Computed values

Mg5Ga3 (space group Pnma, #62) | r2SCAN meta-GGA | mean atomic volume 19.5 Å³ per atom
Tl2TiO3 (space group P21/m, #11) | r2SCAN+rVV10 | density ρ 7.78 g/cm3 | decomposition energy ΔEd (compound minus competing phases) 13 meV per atom | cohesion energy 5.11 eV per atom
Dy3Sc2S6 (space group C2/m, #12) | r2SCAN meta-GGA | bulk modulus K 84 GPa
Na2CoScO4 (space group P2/m, #10) | r2SCAN+rVV10 | mean atomic volume 10.3 Å³ per atom
Ca4HF8 (space group R-3m, #166) | r2SCAN meta-GGA | formation energy -3.89 eV per atom
Li17Nb3Rh2Te8 (space group P4/nmm, #129) | DFT (PBEsol) | mean atomic volume 20.8 Å³ per atom
TlSbS2 (space group P-1, #2) | r2SCAN meta-GGA | density ρ 5.51 g/cm3 | decomposition energy ΔEd (compound minus competing phases) 35 meV per atom | cohesion energy 3.02 eV per atom [experiment: TlSbS2 (weissbergite, P-1): density = 6.1 g/cm³ (X-ray)]
Li2TmZn4 (space group P63/mmc, #194) | r2SCAN meta-GGA | mean atomic volume 16.7 Å³ per atom
LiAgO2 (space group Pnma, #62) | r2SCAN meta-GGA | net magnetic moment μ 0.00 Bohr magnetons per atom
Cd2O(OH)2 (space group P-3m1) | DD-RSH-CAM with spin-orbit coupling | computed minimum direct energy gap less the fundamental gap with the dielectric-dependent range-separated hybrid DD-RSH-CAM 0.00 eV
Li2Sb (space group Pmmn) | DFT (PBEsol) | formation energy -0.59 eV per atom
K2PtSe2 (space group Immm) | r2SCAN, of the electrons alone, at long wavelengths | optical birefringence 0.955 | RI 2.359
Na2Au (space group Cmcm, #63) | r2SCAN, from the optical spectrum | Drude plasma frequency 3.83 eV
HgI (space group R3m, #160) | HSE06+D3 | computed direct band gap 1.70 eV | density ρ 7.65 g/cm3 | decomposition energy ΔEd (compound minus competing phases) 40 meV per atom [experiment: HgI (tetragonal, I4/mmm): density = 7.7 g/cm³]
NaLiS (space group P4/nmm, #129) | r2SCAN+rVV10 | density ρ 2.00 g/cm3 | decomposition energy ΔEd (compound minus competing phases) -16 meV per atom | cohesion energy 3.35 eV per atom
AlSiSe3 (space group P-31m), temperature: 300 | Boltzmann equation in r2SCAN+D4 | orientation-averaged phonon thermal conductivity at 300 K from r²SCAN Boltzmann transport calculations 7.71 W m⁻¹ K⁻¹ | r2SCAN BTE phonon thermal conductivity κph in the direction of poorest heat conduction at 300 K 1.35 W m⁻¹ K⁻¹ | Wigner coherence term as a fraction of the total lattice thermal conductivity at 300 K (r2SCAN, Boltzmann transport) 3 %
Ca4BiO(BO3)3 (space group Cm, #8) | r2SCAN meta-GGA | r2SCAN electronic dielectric constant 3.35
Ac2GaRhO6 (space group R-3), temperature: 300 | r2SCAN meta-GGA | four-phonon scattering fraction for heat-carrying modes at 300 K from the Boltzmann transport equation with r2SCAN 18 % | phonon mean free path at which the normalized cumulative κL reaches 0.5 (BTE with r2SCAN, T = 300 K) 2.0 nm
Ac4Bi3Po (space group I4/mmm, #139) | r2SCAN+rVV10 | formation energy -1.36 eV per atom
TlIClF (space group P21/m, #11) | derived from perturbation theory for the dielectric response (r2SCAN) | partial birefringence ng − nm 0.416
C4H8O2N4 (space group P-1) | the Bethe-Salpeter equation (on r2SCAN's bands) | BSE binding energy of the lowest singlet exciton 1.119 eV | E(first bright exciton) − E(S1) 0.000 meV | total oscillator strength density of the lowest-lying bright exciton 2.63 per nm³ | polarization-maximized oscillator strength of the lowest bright excitonic transition 7.9 per nm³ | lowest-exciton singlet-triplet energy gap ΔEST 1285.4 meV
Cs3AuGe4 (space group Pmmn) | r2SCAN meta-GGA | mean atomic volume 36.8 Å³ per atom [experiment: volume = 35.69 Å³/atom (diffraction)]
Hf2PbH2 (space group P-3m1, #164) | rev-vdW-DF2 | mean atomic volume 14.9 Å³ per atom
NbBeZn (space group Imma, #74) | DFT (PBEsol) | logarithmic average phonon frequency ω_log 25.6 meV | λep⟨(ħω)²⟩ 230 meV²
CaSn2 (space group R-3m, #166) | r2SCAN meta-GGA | computed E_gap 0.00 eV
PtIn2 (space group Fm-3m) | r2SCAN+rVV10 | mean atomic volume 21.6 Å³ per atom [experiment: volume = 21.37 Å³/atom (diffraction)]
Nb4C3S (space group P3m1, #156) | r2SCAN meta-GGA | density ρ 7.37 g/cm3 | cohesion energy 7.22 eV per atom | Fermi-level density of states 0.379 per eV per atom
SnS2 (space group I-42d) | r2SCAN+rVV10 | mean atomic volume 27.0 Å³ per atom
YbGa2 (space group P6/mmm, #191) | r2SCAN meta-GGA | formation energy -0.63 eV per atom
AgO (space group P21/c, #14) | HSE06 hybrid DFT | bandgap calculated with the HSE06 hybrid functional 0.87 eV [experiment: band gap = 1.1 eV (upper end of a quoted experimental range)]
MoSeS (space group P-6m2, #187) | a calculation of effective masses (r2SCAN on HSE06+D3's structure, without spin-orbit coupling) | average effective mass of holes 0.77 m_e | m*_DOS,e 2.00 m_e | smallest principal value of the conduction-band effective mass tensor 0.43 m_e | vertical energy gap from the conduction band edge to the next band up 0.93 eV | m*_DOS,h 0.77 m_e | mh* along the lightest direction 0.69 m_e
K2MgBr4 (space group I4/mmm, #139) | r2SCAN+rVV10 | mean atomic volume 31.8 Å³ per atom